First-principles data

Rb4HIBr2 [P2/m]
functional: MACE-MPA-0 (machine-learned potential)
V/N: 40.9 Å3/atom

Pt6Fe3ScZr2 [C2/m]
functional: PET-OMat-S (machine-learned potential)
E_form: -0.74 eV atom⁻¹

Sn3Rh3Zr3Li2Na [Imm2], at 3 GPa
functional: HSE06
V/N: 16.6 Å3/atom

AuCaSrSb [I-4m2]
functional: N12-SX
max. Γ phonon freq. (computed cell): 196.0 cm^-1
E_mix (ref. Sr2AuSb and Ca2AuSb, both Fm-3m): 15.04 meV per atom

Al2YSc3N6 [P-3m1]
functional: HSE06
calculated band-gap energy: 1.15 eV

Mo3PtSe8 [R-3]
functional: MACE-MPA-0 (machine-learned potential)
E_form: -0.25 eV atom⁻¹

AlPd2Ca [Pmmn]
functional: PBEsol
bulk modulus: 60 GPa

GeC2O4 [C2/c]
functional: r2SCAN+rVV10
remark: doubtful
unit-cell edge length a: 10.29 angstrom
lattice constant b: 5.173 angstrom
unit-cell parameter c: 8.308 angstrom

In2BaP2 [R-3m]
functional: LMBJ
electron effective mass: 0.13 m₀

magnesium orthosilicate (Mg2SiO4) [P-3m1], +0.5% biaxial strain in the (0001) plane
functional: DSH
calculated band-gap energy: 8.77 eV
experimental value: unstrained Mg2SiO4 (forsterite, Pnma): band gap 7.8 eV

BaAu2Sn2 [I4/mmm]
functional: r2SCAN
calculated density: 9.632 g/cm3
nearest-neighbor distance averaged over all atoms: 2.977 angstrom
unit-cell edge length a: 4.761 angstrom
unit-cell parameter c: 11.69 angstrom
Sn-site bond length averaged over the 4 nearest neighbours: 2.828 angstrom

tungsten digermanide (WGe2) [I4/mmm], +0.5% uniaxial strain along [110]
functional: r2SCAN
remark: without LO-TO splitting
maximum zone-center phonon frequency (no LO-TO splitting): 272 cm^-1

MgHg4STe4 [Imm2]
functional: r2SCAN
unit-cell edge length a: 4.547 angstrom
lattice constant b: 4.568 angstrom
unit-cell parameter c: 31.58 angstrom
calculated density: 6.933 g/cm3
nearest-neighbor distance averaged over all atoms: 2.741 angstrom

Ca6Te2S3Se [C2]
functional: PBEsol
frequency of the lowest Γ-point optical mode (negative values denote imaginary frequencies): 87.19 cm^-1
average electronic part of the relative permittivity: 5.961
orientationally averaged refractive index in the long-wavelength limit: 2.442

Cu3Au-type CdPt3
functional: r2SCAN+SOC
DOS within ~0.2 eV of EF: 0.876 states/eV per atom
average electron speed at the Fermi level: 3.929 10⁵ m/s

BiZrLa [P4/nmm]
functional: vdW-DF2
DOS within ~0.2 eV of EF: 1.109 states/eV per atom

strontium zinc oxide (SrZnO2) [Pnma]
functional: HSE06
V/N: 13.8 Å3/atom
experimental value: volume 13.90 Å³/atom (diffraction)

In2GeI4 [C2/m]
functional: HSE06
calculated minimum direct band gap: 1.279 eV

Ni2PtFe [P4/mmm]
functional: PBEsol
calculated band-gap energy: 0.00 eV

AuMgSrSi2 [I-4m2]
functional: PBEsol
product of resistivity and electron mean free path in the ab plane: 19.31 10⁻¹⁶ Ω m²
ρ0 × λ (∥ c): 21.28 10⁻¹⁶ Ω m²
Poisson's ratio (Voigt–Reuss–Hill average): 0.223
polycrystalline longitudinal sound velocity: 4.873 km/s
transverse acoustic velocity vT in polycrystalline form: 2.910 km/s
elastic Debye temperature θD: 353.5 K

MgZn4S4Se [R3m], +2% biaxial strain in the (0001) plane
functional: SOGGA
V/N: 20.8 Å3/atom

CdPbSTe [P3m1]
functional: PET-OMAD-S (machine-learned potential)
remark: doubtful: the cell is unstable against strain in DFT
elastic modulus C11: 51.03 GPa
elastic modulus C12: 25.13 GPa
elastic modulus C13: 18.47 GPa
elastic modulus C33: 49.34 GPa
elastic modulus C44: -14.65 GPa

fcc aluminum, +1.12% shear strain between [001] and [110]
functional: LDA
DOS within ~0.2 eV of EF: 0.381 states/eV per atom
average electron speed at the Fermi level: 14.91 10⁵ m/s
Drude plasma energy ħω_p averaged over directions: 12.48 eV
bulk resistivity × MFP, directional mean: 5.071 10⁻¹⁶ Ω m²
energy relative to the unstrained structure: 0.360 meV per atom
stress in shear: 0.503 GPa
experimental value: unstrained Al (Fm-3m): plasma energy 15.2 eV (from fit of measured dielectric function to free-electron model, optical), product of resistivity and mean free path 7.6 10⁻¹⁶ Ω m² (single crystal, by Fuchs' model, residual resistivity against thickness)

Pt4CoFeTa2 [Cmmm]
functional: HSE06
E_form: -0.75 eV atom⁻¹

InSc2YN4 [I4/mmm], +2% uniaxial strain along [110], other dimensions held
functional: r2SCAN
energy relative to the unstrained structure: 5.181 meV per atom
σ (uniaxial, tension positive): 6.804 GPa

Cu2LaP2 [P-3m1]
functional: PET-MAD-S 1.6 (machine-learned potential)
V/N: 18.4 Å3/atom

PtTaSe3Te [Cm], -3.6% biaxial strain in the (100) plane
functional: r2SCAN+D3(BJ)
V/N: 22.7 Å3/atom

Ge3S2Se4 [P-3m1]
functional: rVV10
E_form: -0.13 eV atom⁻¹

ordered In0.125Ga0.5Al0.375N [R3m]
functional: HSE06
calculated minimum direct band gap: 2.305 eV
directional harmonic mean hole mass ⟨1/mh*⟩⁻¹: 0.697 m₀

Nb4N2SnS [P-6m2]
functional: r2SCAN
DOS within ~0.2 eV of EF: 0.693 states/eV per atom

TiNb3CN3 [Pm-3m]
functional: LAK
remark: doubtful
DOS within ~0.2 eV of EF: 0.510 states/eV per atom

AlAuZnCa [Cmc2_1]
functional: PET-OMat-S (machine-learned potential)
remark: without LO-TO splitting
maximum zone-center phonon frequency (no LO-TO splitting): 261 cm^-1